When Ge3O8Zr (space group Cmmm, no. 65) is calculated with PBEsol, the volume is 10.3 Å³ per atom.

We ran MACE-MPA-0+D3(BJ) (machine-learned potential) on ordered In0.5Ga0.5S (space group R3m, no. 160) (+2% biaxial strain in the (0001) plane) and found that its volume is 25.1 Å³ per atom.

We ran rVV10 on I2Mn (space group C2/m, no. 12) and found that its volume is 33.5 Å³ per atom.

We ran PBE on ordered Ba0.5Sr0.5Al4 (space group Cmmm, no. 65) (+0.8% uniaxial strain along [100]) and found that its volume is 23.1 Å³ per atom.

Experiment gives O3PbTi (P4mm) a volume of 12.63 Å³/atom (diffraction). We ran MS2 on cubic O3PbTi (started as Pmmm) and found that its volume is 12.1 Å³ per atom.

When unstrained KSbSe2 (P-1) is measured, the volume is 30.48 Å³/atom (diffraction). When KSbSe2 (space group P2/c, no. 13) (+1.5% uniaxial strain along [001]) is calculated with PET-OMat-S (machine-learned potential), the volume is 35.0 Å³ per atom.

When MoNbSe2Te2 (space group P-6m2, no. 187) is calculated with PBE+D3(BJ), the volume is 22.3 Å³ per atom.

When B2LuS6Sc (space group R-3, no. 148) is calculated with PBEsol, the volume is 19.6 Å³ per atom.

We ran r²SCAN on cubic BiLi3 (space group Fm-3m, no. 225) and found that its volume is 19.0 Å³ per atom.

We ran SevenNet-l3i5 (machine-learned potential) on CoPd3 (space group P4/mmm, no. 123) (at 16 GPa) and found that its volume is 13.2 Å³ per atom.

When ordered PbS0.9Se0.1 (space group C2/m, no. 12) is calculated with PET-OMAD-S (machine-learned potential), the volume is 26.0 Å³ per atom.

We ran PBEsol on ordered Cd0.8Hg0.2Te (space group P3m1, no. 156) and found that its volume is 34.3 Å³ per atom.